DFT results

r2SCAN+U ΔSCF, scaled to measurement predicts that SrBrCl (space group F-43m) has an estimated energy of Ce³⁺'s lowest 4f-5d absorption of 3.63 eV. DFT (r2SCAN) gives FeWN2 (space group P63/mmc) a net magnetic moment of 0.00 μB per atom. the study of a defect in HSE06 (with r2SCAN's lattice and size correction) gives Te on C's site in 3C-SiC (space group F-43m) a defect's donor level by HSE06, below the conduction-band bottom of 0.05 eV and a defect's deepest level by HSE06, from the nearer band edge of 0.36 eV. DFT (r2SCAN) gives Gd2BiO2 (space group I4/mmm) a shear modulus of 36 GPa and a Young's modulus of 92 GPa. DFT (r2SCAN) gives the calcium cadmium phosphide CaCd2P2 (space group P-3m1) a density of 4.84 g/cm³, an energy above competing phases of -102 meV/atom and a cohesive energy of 2.92 eV/atom. In the lab, CaCd2P2 (P-3m1) shows a density of 4.87 g/cm³ (CaAl2Si2 type, X-ray density, X-ray diffraction). DFT (r2SCAN) predicts that the (-111) face of nickel platinum silicide Ni7PtSi8 (space group P-1) (spin polarisation off) has a surface energy of 1.67 J/m². DFT (r2SCAN) predicts that the (10-1) face of Rh4GeSb3 (space group Pm) has a surface energy of 1.16 J/m². r2SCAN, harmonic predicts that tetragonal BaMoO4 has a lowest optical phonon at Γ (negative if imaginary) by r2SCAN of 77 cm⁻¹, a highest phonon at Γ without the LO shift by r2SCAN of 908 cm⁻¹, a lowest phonon among the waves that double the cell (negative if imaginary) by r2SCAN of 48 cm⁻¹, a most imaginary phonon (negative, or 0 if there is none) by r2SCAN of 0 cm⁻¹, a top of the phonon spectrum by r2SCAN of 912 cm⁻¹ and a mean phonon frequency by r2SCAN of 342 cm⁻¹. Experiment gives it a highest zone-centre phonon of 892 cm⁻¹ (spontaneous Raman). hybrid DFT (HSE06) gives CaCd15O16 (space group Im-3m) a volume of 13.1 Å³ per atom. DFT (PBEsol) gives GaAlSb2 (space group R3m) a formation energy of -0.12 eV per atom. r2SCAN+rVV10 gives Ba2RhZn (space group P63/mmc) (remark: the magnetic order is undecided) a net magnetic moment of 0.14 μB per atom. r2SCAN+D4 predicts that 1T-SiTe2 (space group P-3m1) has a density of 5.58 g/cm³, an energy above competing phases of 131 meV/atom and a states at Fermi level of 0.49 per eV per atom. Measurements on SiTe2 (CdI2 type, P-3m1) find a density of 4.39 g/cm³ (pycnometry).